1. hcp vanadium metal: PBEsol+SOC DOS near EF (about ±0.2 eV) 1.682 states/eV per atom
2. YNiSn₂O₇ in Cmme, orthorhombic: PBE+U largest local magnetic moment (spin contribution) 1.280 μB
3. MgCu2-type SrAl2 in Fd-3m: WC (remark: doubtful) DOS near EF (about ±0.2 eV) 0.525 states/eV per atom
4. Mg₂Cd₂Se₃Te in P3m1, trigonal: PBEsol electron effective mass m* 0.11 m0
5. Eu₃FeO in Pm3̄m, cubic: PBE magnetic moment 4.71 Bohr magnetons per atom
6. Ca₂TiPtO₆ in C2/m, monoclinic: PBE calculated energy band gap 1.19 eV
7. Ge₃SSe₂ in Immm, orthorhombic: PET-MAD-S 1.6 (machine-learned potential) E_form -0.14 eV atom⁻¹
8. RuCuAl in Fmmm, orthorhombic: PBE DOS near EF (about ±0.2 eV) 0.585 states/eV per atom
9. Al₂PAs in Pmn2₁, orthorhombic: LDA lowest Γ-point phonon frequency excluding acoustic modes (imaginary reported as negative) 87.78 cm⁻¹
10. SrMnSi2O6 in C2/c: PBE+U E_form -3.11 eV atom⁻¹
11. cementite-type trinickel carbide, uniaxial strain ∥ [001]: +2.4%: r²SCAN unit-cell parameter a 4.859 Å, b-axis length 6.656 Å, lattice parameter c 4.538 Å, density 8.512 g cm⁻³, average nearest-neighbour interatomic distance 1.929 Å, min. Ni–1NN distance 1.916 Å; vs observed: unstrained Ni3C (R-3c): density = 7.96 g/cm³ (pycnometer)
12. In₃P₂Sb in I4̄m2, tetragonal, P = 4.5 GPa: PBE+D3(BJ) calculated energy band gap 0.26 eV
13. LiNiSn₂ in P3̄m1, trigonal: LAK DOS near EF (about ±0.2 eV) 0.426 states/eV per atom, mean Fermi velocity ⟨vF⟩ 7.479 10⁵ m/s
14. GeSi₂ in P3̄m1, trigonal, uniaxial strain ∥ [11̄00]: -1.2%: PBEsol (remark: without LO-TO splitting) highest phonon wavenumber at q = 0 (without LO–TO splitting) 491 cm⁻¹
15. Pd in Fm-3m: r²SCAN DOS near EF (about ±0.2 eV) 2.074 states/eV per atom, mean Fermi velocity ⟨vF⟩ 2.918 10⁵ m/s, temperature of fusion (T_fus) 1531 K; vs observed: melting point = 1550 °C (fcc)
16. Hf₃ZrO₈ in P4̄m2, tetragonal, biaxial ε∥ = +3%, (110) plane: PBE0@PBE calculated energy band gap 6.93 eV
17. KSrFe4As4 in C2/m: PBEsol DOS near EF (about ±0.2 eV) 0.807 states/eV per atom
18. calcite-type manganous carbonate: PBE atomic volume 10.5 Å³ per atom; vs observed: volume = 10.29 Å³/atom (295 K, diffraction)
19. In2GaAs3 in I-4m2, -1.6% biaxial strain in the (001) plane: PBE E_strain 3.861 meV atom⁻¹, average in-plane stress (tensile positive) -1.336 GPa
20. tetradymite-type Bi₂SeTe₂: r²SCAN (remark: doubtful: it includes the strain energy of another functional's geometry) ΔE relative to Cm -104.8 meV atom⁻¹
21. Al₃P₂As in P3m1, trigonal: GFN1-xTB (tight binding) lowest Γ-point phonon frequency excluding acoustic modes (imaginary reported as negative) 60.63 cm⁻¹
22. In₅PAs₄ in I4̄, tetragonal: PBEsol (remark: without LO-TO splitting) highest phonon wavenumber at q = 0 (without LO–TO splitting) 302 cm⁻¹
23. SnSi₃C₄ in P3m1, trigonal, biaxial ε∥ = +3%, (0001) plane: PBEsol lowest Γ-point phonon frequency excluding acoustic modes (imaginary reported as negative) 116.0 cm⁻¹, direction-averaged optical dielectric constant 8.013
24. beta-gallium sesquioxide, (001) biaxial strain, ε∥ = +2.4%, ε⊥ = 0: PBEsol E_strain 12.67 meV atom⁻¹, average in-plane stress (tensile positive) 8.719 GPa